Simulation summary

Within HSE06, GeMnTe₃ (space group R-3, no. 148) ((10-10)-layered antiferromagnetic order) is found to have a largest spin moment on one atom of 4.082 μB.
Within SOGGA, BaCrF₆ (space group R-3m, no. 166) ((10-10)-layered antiferromagnetic order) is found to have a largest spin moment on one atom of 1.899 μB.
Within vdW-DF-cx, CaMgO₁₀V₄ (space group Amm2, no. 38) is found to have a largest spin moment on one atom of 0.996 μB.
Within r2SCAN+rVV10, C8H24N6NiO4 (space group P-1) is found to have a largest spin moment on one atom of 1.540 μB.
Cr₂MnO₈ (space group P-3, no. 147) (uud state) was studied in TASK, where its largest spin moment on one atom equals 2.962 μB.
Gd2CN2O2 (space group P-3m1) was studied in vdW-DF2, where its largest spin moment on one atom equals 6.753 μB.
Within PBEsol, CuEuHS (space group P4/nmm, no. 129) is found to have a largest spin moment on one atom of 6.575 μB.
HfO₆TaV₂ (space group R3, no. 146) was studied in HSE06, where its largest spin moment on one atom equals 2.504 μB.
Within r2SCAN, CoCu₂Se₄Ti (space group I-42m, no. 121) is found to have a largest spin moment on one atom of 2.352 μB.
Within r2SCAN, HfTi2VO8 (space group C222) (-0.8% biaxial strain in the (100) plane) is found to have a largest spin moment on one atom of 0.935 μB, an energy relative to the unstrained cell of 1.142 meV/atom and a mean in-plane stress, positive in tension of -1.730 GPa.
Within PBEsol+U, Ag₂Cu₂O₃ (space group I4₁/amd, no. 141) (remark: doubtful) is found to have a largest spin moment on one atom of 0.643 μB.
Within LDA+U, C₈H₁₂Cl₄N₄O₂V₂ (space group P-1, no. 2) is found to have a largest spin moment on one atom of 1.012 μB.
Cr3As2O8 (space group P-1) (on the lattice of Cu3As2O8) was studied in r2SCAN (remark: doubtful: two programs disagree under PBEsol), where its largest spin moment on one atom equals 3.224 μB.
C₆H₁₄Cl₄CoN₂ (space group P2₁/c, no. 14) was studied in SCAN+rVV10, where its largest spin moment on one atom equals 2.577 μB.
BiCrCl6 (space group C2) (spins parallel) was studied in r2SCAN+rVV10, where its largest spin moment on one atom equals 2.688 μB.
BiFe2F9 (space group P321) (on the lattice of BiCo2F9) was studied in HSE06, where its largest spin moment on one atom equals 4.374 μB.
Co₄Fe₄Ge₃Si (space group P-1, no. 2) was studied in HSE12s, where its largest spin moment on one atom equals 3.249 μB.
Within HSE12, MgMnF6 (space group Fm-3m) (spins up-down-up-down) is found to have a largest spin moment on one atom of 2.521 μB.
Within HSE06, Ba₂FeO₆Pt (space group Fm-3m, no. 225) ((110) in-plane biaxial strain of -0.8%) is found to have a largest spin moment on one atom of 4.126 μB.
iron(III) bromide (space group R-3, no. 148) (at p = 1 GPa) was studied in LDA, where its largest spin moment on one atom equals 3.736 μB. In the lab, FeBr3 (R-3) at ambient pressure shows an ordered moment of 4.9 μB (single crystal, for Fe, 4.8 K, single-crystal neutron diffraction).
Within PBE+U, Cs2CaV2O7 (space group I4/mmm) is found to have a largest spin moment on one atom of 0.000 μB.
Within LDA, C₁₂H₁₂Cl₄CuN₂ (space group P-1, no. 2) is found to have a largest spin moment on one atom of 0.444 μB.
Within AM05, CsMnO₄Rb₂ (space group I-42m, no. 121) (at p = 1 GPa) is found to have a largest spin moment on one atom of 1.535 μB.
HfTa2TiO8 (space group P2/m) (at 7.5 GPa) was studied in HSE06 (remark: doubtful: the run may have ended in a false, metastable or unconverged electronic or spin state), where its largest spin moment on one atom equals 0.901 μB.